First-principles data

trigonal LuLa₃O₆ (P3m1, no. 156), +2.4% strain applied along the [0001] axis by r2SCAN -> strain averaged over the two transverse directions -0.580 %
orthorhombic HgCd₃Te₄ (Pmm2, no. 25) by PET-MAD-S 1.6 (machine-learned potential) -> atomic volume 35.3 Å³/atom
orthorhombic Nb₃B₄ (Immm, no. 71) by r2SCAN (remark: without LO-TO splitting) -> highest phonon wavenumber at q = 0 (without LO–TO splitting) 748 cm-1
K2YO6I (Fm-3m), +2% biaxial strain in the (001) plane by DD-PBE0 -> computed band gap Eg 5.35 eV
triclinic Ga₂InAlS₄Se₂ (P1, no. 1), +0.8% strain applied along the [010] axis by HSE06 -> longest Se–X distance (X = first-shell neighbor) 2.502 Å, strain averaged over the two transverse directions -0.163 %
antifluorite lithium telluride (Fm-3m, no. 225), biaxially strained by -1.5% in the (001) plane by SevenNet-0 (machine-learned potential) -> lowest optical phonon frequency at Γ (imaginary shown as negative) 216.1 cm-1
tetragonal hafnium titanate (HfTiO₄) (I-4m2, no. 119) by r²SCAN+D3(BJ)-ATM -> lowest optical phonon frequency at Γ (imaginary shown as negative) -122.2 cm-1, ⟨ε∞⟩ 4.939, long-wavelength refractive index n∞ averaged over polarisation directions 2.222, optical birefringence (extraordinary minus ordinary) -0.123 [experimental value: HfTiO4 (orthorhombic, Pbcn): refractive index = 2.2 (film, at 550 nm, annealed, XPS Hf:Ti 0.38:0.62)]
Sc2FeRuIn2 (Amm2), +2.4% uniaxial strain along [100] by HSE06 -> lowest optical phonon frequency at Γ (imaginary shown as negative) 109.2 cm-1
fcc copper by LAK -> atomic volume 12.2 Å³/atom [experimental value: volume = 11.81 Å³/atom (diffraction)]
trigonal MgKPCl₆ (P312, no. 149), biaxially strained by +3.6% in the (10-10) plane by r²SCAN+D4 -> ⟨ε∞⟩ 2.970, long-wavelength refractive index n∞ averaged over polarisation directions 1.724
AlN (Fm-3m), -0.5% biaxial strain in the (001) plane by PBEsol -> E_strain 0.676 meV atom⁻¹, average in-plane stress (tensile positive) -2.558 GPa
trigonal Al₃CoRu₂ (P-3m1, no. 164) by HSE06 -> computed band gap Eg 0.00 eV